Computed values

Q: What does DFT (PBE) give for GeN$_{8}$Si$_{2}$Sn$_{3}$ (space group Pm, No. 6) (+2% biaxial strain in the (001) plane) (remark: doubtful)?
A: The reciprocal of the direction-averaged inverse hole effective mass is 2.071 m_e.

Q: What does DFT (PBE) give for tetragonal NbRu (at 12 GPa)?
A: The softest optical mode frequency at q = 0 (negative if unstable) is 153.6 1/cm.

Task: estimate the HSE06@PBE result for BrIPb (space group R3m, No. 160) (+2.4% biaxial strain in the (0001) plane).
Answer: theoretical bandgap 3.1 eV

Q: What does PET-OMAD-S (machine-learned potential) give for CSi (space group R-3m, No. 166)?
A: The bulk elastic modulus is 196 GPa.
Experimentally, CSi (phase not stated) has a bulk modulus of 226 GPa (ceramic, ultrasonic pulse-echo).

Task: estimate the TPSS result for GePd$_{3}$Si$_{3}$Ti (space group Pm, No. 6).
Answer: theoretical bandgap 0.0 eV

Task: estimate the DFT-LDA result for Hf$_{7}$Si$_{8}$Zr (space group Pmmm, No. 47) (at 8 GPa).
Answer: average DOS within approximately ±0.4 eV of the Fermi level 0.470 states/eV per atom

Q: What does PET-OMAD-S (machine-learned potential) give for L12 Pt$_{3}$Zn (on the lattice of Pt3Ag)?
A: The bulk elastic modulus is 179 GPa.

Task: estimate the DFT (PBE) result for a freestanding sheet of Se$_{4}$SnTi (-0.8% biaxial strain in its plane).
Answer: E$_{strained}$ − E$_{unstrained}$ 1.485 meV atom⁻¹ and mean in-plane 2D stress (positive = tensile) -0.595 N/m

Q: What does PET-MAD-S 1.6 (machine-learned potential) give for chalcopyrite GaLiTe$_{2}$ (space group I-42d, No. 122)?
A: The cell volume per atom is 30 Å³ per atom.

Q: What does DFT-LDA give for NiSi (space group F-43m, No. 216)?
A: The average DOS within approximately ±0.2 eV of the Fermi level is 0.487 states/eV per atom and the ⟨v$_{F}$⟩ is 8.347 10⁵ m/s.

Task: estimate the DFT (PBE) result for N$_{2}$NbTa (space group P-6m2, No. 187) (-1% biaxial strain in the (0001) plane).
Answer: unit-cell edge length a 2.946 angstrom, cell parameter along the c axis 16.89 angstrom, mass per unit volume 11.84 g/cc, mean nearest-neighbor separation 2.203 angstrom, shortest bond length from Ta to its first coordination sphere 2.200 angstrom and maximum distance from Ta to its first-shell neighbors 2.216 angstrom

Q: What does DFT (PBE) give for B2 CoFe (space group Pm-3m) (at 10 GPa)?
A: The average DOS within approximately ±0.2 eV of the Fermi level is 0.752 states/eV per atom, the ⟨v$_{F}$⟩ is 3.732 10⁵ m/s, the spin polarization around the Fermi energy is -58.39 %, the highest spin magnetic moment among all atomic sites is 2.733 Bohr magnetons, the direction-averaged Drude plasma frequency is 6.408 eV and the directionally averaged resistivity–mean free path product is 7.149 10⁻¹⁶ Ω m².
In experiments on CoFe (CuZn type, Pm-3m) at ambient pressure, the ordered moment is 3 μB (for Fe, ordered state).

Task: estimate the DFT (PBE) result for AlGaSb$_{2}$ (space group P3m1, No. 156) (remark: doubtful: the gap is so narrow that the bands may be crossed or inverted).
Answer: theoretical minimum vertical band gap 0.085 eV

Q: What does rev-vdW-DF2 give for ZnTe (space group F-43m)?
A: The G$_{Hill}$ is 20.79 GPa, the E$_{VRH}$ is 54.03 GPa, the elastic constant C$_{11}$ is 63.25 GPa, the elastic constant C$_{12}$ is 35.80 GPa and the elastic constant C$_{44}$ is 27.45 GPa.
In experiments on it, the shear modulus is 23.5 GPa, the Young's modulus is 61.1 GPa, the C11 is 71.3 GPa (cubic), the C12 is 40.9 GPa (cubic) and the C44 is 32.1 GPa.

Task: estimate the SevenNet-l3i5 (machine-learned potential) result for Hf3Al3C5 (space group P63/mmc) (-1% biaxial strain in the (10-10) plane).
Answer: E$_{strained}$ − E$_{unstrained}$ 3.014 meV atom⁻¹ and direction-averaged in-plane stress σ$_{ip}$ (positive for tension) -4.095 GPa

Task: estimate the PET-MAD-S 1.6 (machine-learned potential) result for Br$_{3}$ClCs$_{4}$ (space group Cmmm, No. 65).
Answer: E$_{f}$ -2.2 eV per atom